Simulation summary

| Compound | Space group | Case | Method | Remark | Computed E_gap [eV] | measured |
|---|---|---|---|---|---|---|
| Mg2CdZnO4 | #12 | (100) in-plane biaxial strain of +2% | HSE06+D3(BJ)-ATM | - | 2.2 | - |
| CdSiCO | P3m1 | - | DFT (PBEsol) | - | 0.0 | - |
| Ba2ScTaO6 | #25 | - | HSEsol | - | 2.4 | Ba2ScTaO6 (Fm-3m): band gap = 4.66 eV (powder, diffuse reflectance) |
| Na2Ge2Se5 | #63 | - | DFT (PBEsol) | - | 1.6 | - |
| WPtS4 | #10 | under an applied pressure of 1.5 GPa | vdW-DF-cx | - | 0.0 | - |
| CaSrTi2O6 | #38 | - | hybrid DFT (HSE06) | - | 3.5 | - |
| GeHfO3 | #221 | under an applied pressure of 3 GPa | PBE0@PBE | - | 3.6 | - |
| Ta2NbVO10 | Pm | at 1.5 GPa | DFT (PBE) | - | 1.4 | - |
| Hg2SSe | #156 | - | B3PW91 | - | 0.0 | - |
| MoSeTe | #160 | (0001) in-plane biaxial strain of +2% | GLLB-SC | - | 0.8 | - |
| ferroelectric LiNbO3 | #161 | - | WC | - | 3.5 | optical gap = 3.72 eV (single crystal, nominally pure, congruent composition (Li-deficient), optical transmission edge) |
| TiTeSe | #156 | in the PdTeSe lattice | r²SCAN+rVV10 | - | 0.0 | - |
| TiO2 | P42/nmc | - | BLYP | - | 2.6 | TiO2 (phase not stated): band gap = 3.05 eV (above 800 K) |
| PtAs2 | #164 | relaxed from C2/m | PBE+D3(BJ) | - | 0.0 | PtAs2 (Pa-3): band gap = 0.8 eV (polycrystal, thermal gap, approximate, sintered sample, from 700-1000 K data, resistivity vs temperature) |
| Co2MoVSb4 | P-6m2 | - | DFT (PBE) | - | 0.0 | - |
| LaC6 | #194 | - | LAK | - | 0.0 | - |
| H4CoO2BrCl | #8 | NSP calculation | AM05 | - | 0.0 | - |
| alpha-V2O5 | - | under an applied pressure of 5 GPa | DFT (PBE) | - | 1.6 | V2O5 (Pmmn) at ambient pressure: optical gap = 2.31 eV (powder, diffuse reflectance) |
| In3Te2S | P-3m1 | - | DFT (PBE) | - | 0.0 | - |
| ScPb2BiO6 | #25 | - | revTPSS | doubtful: the gap is so narrow that the bands may be crossed or inverted | 0.1 | - |
| wurtzite BP | - | (0001) in-plane biaxial strain of +0.5% | DFT (PBE) | - | 1.1 | unstrained BP (adamantine, F-43m): band gap = 2.0 eV (300 K) |
| In3AlN2P2 | #35 | - | DFT (r2SCAN) | - | 0.0 | - |
| monoclinic HfO2 | P21/c | -1% biaxial strain in the (100) plane | optB86b-vdW | - | 3.9 | unstrained HfO2 (P21/c): band gap = 5.9 eV |
| hexagonal CdS | - | - | GW (G0W0 from PBEsol) | - | 1.9 | band gap = 2.5 eV (wurtzite, bulk) |